DFT results

According to r2SCAN+D3(BJ), beta-InSe (P63/mmc) has a calculated electronic band gap of 0.82 eV. Experimentally, InSe (P63/mmc) has a band gap of 1.34 eV (as the energy of the lowest free exciton, at 17 K, by optical absorption, on a single crystal). At the DFT-LDA level, a sheet of In2SeS (R3m) (2 layers) shows a calculated electronic band gap of 1.11 eV.